Calculated properties

Compound	Space group	System	Method	Result	lab value
gamma-GaSe	R3m	sheet, 2 layers	LDA	calculated band-gap energy 1.30 eV	GaSe (R3m): band gap 3.5 eV (film, doped, 1 layer, 77 K, Scanning tunnelling spectroscopy)
1T-CrTe2	-	nanosheet, number of layers: 1	RPBE	calculated band-gap energy 0.00 eV	-
ordered Si0.5Ge0.5 (001) surface	Pnma	d_slab = 3.4 Å, hydrogen termination	MACE-MPA-0 (machine-learned potential)	γ (relative to bulk and molecular H2) 0.077 J m-2	-
spinel MgGa2O4	Fd-3m	-	MACE-MPA-0 (machine-learned potential)	enthalpy of formation -2.29 eV atom⁻¹	-